First-principles data

HSE06 hybrid DFT run on (10-11)-oriented rhombohedral divanadium trioxide surface, 7.9 Å film (remark: doubtful) finished: computed bandgap = 0.51 eV; vs measured: bulk V2O3 (monoclinic, antiferromagnetic insulator, C2/c): band gap = 0.75 eV (single crystal, optical conductivity)
HSE06 hybrid DFT run on (100)-oriented Cr1 Ru1 Ta6 surface (I4/mmm), 6.7 Å film finished: computed bandgap = 0.00 eV
HSE12s run on Au2 Ga2 Hf1 La1 (P-6m2) finished: computed bandgap = 0.00 eV
DFT (PBEsol) run on Cr1 Li1 Se2, thin (11-20)-oriented layer, about 7 Å thick ({110} on the underlying cubic axes), with K for the outermost Li finished: computed bandgap = 0.00 eV
r2SCAN meta-GGA run on Ag2 Ca3 Zn1 (Cmmm) finished: computed bandgap = 0.00 eV
HSE06 hybrid DFT run on Rb2CuVS4 (Fddd), (010) surface, 9.9 Å film finished: computed bandgap = 1.47 eV
WC run on PtNiSb4 (P2/m), (110) surface, 6.3 Å film (remark: doubtful: the gap is so narrow that the bands may be crossed or inverted) finished: computed bandgap = 0.09 eV
HSE06 hybrid DFT run on In5 Sr1 Y4 (P4/mmm) finished: computed bandgap = 0.00 eV